Simulation summary

Pd3Si4 (C2/m), +1% biaxial strain in the (100) plane
functional: r2SCAN meta-GGA
lattice parameter along the a axis: 11.83 Å
unit-cell edge length b: 3.708 Å
c: 5.104 Å
crystal density: 6.435 g/cm^3
mean distance to the closest neighbouring atom: 2.444 Å
shortest Pd nearest-neighbour distance: 2.459 Å

In3Ga2P4As (I-4m2), at 1.5 GPa
functional: PET-OMAD-S+D3(BJ) (machine-learned potential)
volume per atom: 22.6 Å³/atom

monoclinic BiSbSe₃ (P2₁/m, monoclinic)
functional: GGA-PBEsol
electron effective mass m*: 0.11 mₑ

cubic tin dioxide (SnO₂) (Fd3̄m, cubic), +3% shear strain between [110] and [001]
functional: r2SCAN meta-GGA
mean distance to the closest neighbouring atom: 2.095 Å
shortest Sn nearest-neighbour distance: 2.088 Å
first-shell Sn bond distance (max.): 2.113 Å

Sr3IrO6 (Fm-3m)
functional: MACE-MPA-0 (machine-learned potential)
remark: without LO-TO splitting
highest phonon wavenumber at q = 0 (without LO–TO splitting): 781 cm⁻¹

monoclinic Ga₂PAs (Cm, monoclinic), +3% biaxial strain in the (010) plane, other dimensions held
functional: DFT-LDA
strain-induced change in total energy: 22.12 meV atom⁻¹
direction-averaged in-plane stress σ_ip (positive for tension): 5.263 GPa

rhombohedral La₂FeTe (R3̄m, rhombohedral)
functional: r2SCAN meta-GGA
DOS near E_F (about ±0.2 eV): 0.750 states/eV per atom
Fermi velocity averaged over the Fermi surface: 2.912 10⁵ m/s
electron spin polarization in an energy window around E_F: -14.18 %
arithmetic mean of the Voigt and Reuss shear moduli: 14.01 GPa
aggregate Young's modulus Y (VRH): 37.87 GPa
stiffness matrix element C11: 61.58 GPa

triclinic Ag₂HgBr₂I₂ (P1, triclinic)
functional: DFT-LDA
electron effective mass m*: 0.17 mₑ

monoclinic Ga₂Al₃BAs₆ (Cm, monoclinic), -1.2% biaxial strain in the (010) plane
functional: LAK
electron effective mass m*: 0.24 mₑ

orthorhombic Y₆Rh₂Al₅ZnGe₄ (Amm2, orthorhombic)
functional: SevenNet-l3i5 (machine-learned potential)
arithmetic mean of the Voigt and Reuss shear moduli: 38.46 GPa
aggregate Young's modulus Y (VRH): 101.4 GPa
Poisson's ratio (Hill): 0.319
polycrystalline P-wave velocity: 5.008 km s⁻¹
polycrystalline transverse sound velocity: 2.584 km s⁻¹
θ_D^el: 318.9 K

rhombohedral Y₄PdAu₂Zn (R3̄m, rhombohedral), +2% uniaxial strain along [11-20]
functional: HISS
DOS near E_F (about ±0.2 eV): 0.425 states/eV per atom

C4F6 (R-3m)
functional: SevenNet-l3i5+D3(BJ) (machine-learned potential)
volume per atom: 13.0 Å³/atom

orthorhombic scandium(III) telluride (Sc₂Te₃) (Fddd, orthorhombic), +0.5% biaxial strain in the (100) plane
functional: vdW-DF2
calculated lowest direct band-gap energy E_dir: 0.321 eV

rhombohedral Ag₂Zn₃In₃ (R32, rhombohedral)
functional: GGA-PBEsol
formation energy: 0.05 eV per atom

TaFe6Ga (P4/mmm), -3% uniaxial strain along [001]
functional: GGA-PBEsol
⟨ε_⊥⟩: 1.228 %

α-tin
functional: SCAN
volume per atom: 35.2 Å³/atom
measured: volume 34.19 Å³/atom (diffraction)

KHg2Cl5 (Immm)
functional: vdW-DF-cx
remark: doubtful: it relaxed to a cell whose proportions differ from the given one's by over 8%
direction-averaged hole mass m_h (harmonic mean): 3.129 mₑ

trigonal HfW₄Se₅Te₅ (P3m1, trigonal)
functional: HSE06 hybrid DFT
DOS near E_F (about ±0.4 eV): 0.343 states/eV per atom

orthorhombic C₃H₂₀N₄O₁₀ (Fmm2, orthorhombic), at 3 GPa
functional: r2SCAN+D3(BJ)-ATM
remark: doubtful
direction-averaged hole mass m_h (harmonic mean): 5.142 mₑ

tetragonal LiCd₂GaTe₄ (I4̄2m, tetragonal), on the lattice of LiCd2InTe4
functional: r2SCAN meta-GGA
bulk modulus K: 28 GPa

tetragonal ZrNi₂SiGe (I4mm, tetragonal)
functional: GGA-PBEsol
volume per atom: 13.9 Å³/atom

orthorhombic Mg₅SSe₄ (Immm, orthorhombic)
functional: GW (G0W0@HSE06)
calculated band gap: 3.38 eV

face-centered cubic argon
functional: r2SCAN+D4+SOC
calculated lowest direct band-gap energy E_dir: 9.509 eV
measured: band gap 14.2 eV (exciton series limit in absorption and reflection)

orthorhombic barium magnesium fluoride (BaMgF₄) (Cmcm, orthorhombic), +3% uniaxial strain along [010]
functional: HSE06 hybrid DFT
calculated band gap: 9.01 eV
measured: unstrained BaMgF4 (Cmc21): optical gap 9.5 eV (absorption onset from transmission and excitation spectra)

trigonal Cd₂Be₄Se₃Te₃ (P3m1, trigonal)
functional: r2SCAN meta-GGA
arithmetic mean of the Voigt and Reuss shear moduli: 28.23 GPa
aggregate Young's modulus Y (VRH): 72.68 GPa
stiffness matrix element C11: 91.77 GPa
stiffness matrix element C12: 34.89 GPa
stiffness matrix element C13: 33.21 GPa

tetragonal In₃P₂As (I4̄m2, tetragonal)
functional: GGA-PBEsol
remark: doubtful: the gap is so narrow that the bands may be inverted
electron effective mass m*: 0.02 mₑ

C10H8I2N2Pd (C2/c)
functional: r2SCAN+rVV10
average of the 2 shortest interatomic distances from the Pd site: 2.071 Å

tetragonal Cs₂RbFeF₆ (I4/m, tetragonal), spins alternating (101) planes
functional: GGA-PBEsol
remark: doubtful
calculated band gap: 1.75 eV

orthorhombic CoFe (Cmme, orthorhombic)
functional: GGA-PBEsol
volume per atom: 10.8 Å³/atom
measured: CoFe (Pm-3m): volume 11.66 Å³/atom (diffraction)

AgAu5P (P4/mmm)
functional: OFR2
DOS near E_F (about ±0.2 eV): 0.328 states/eV per atom

tetragonal Sc₂Zn (I4/mmm, tetragonal)
functional: GGA-PBEsol
volume per atom: 20.1 Å³/atom

MgMoF6 (P-31c), +1.6% biaxial strain in the (0001) plane
functional: r2SCAN meta-GGA
net spin moment: 0.25 μ_B/atom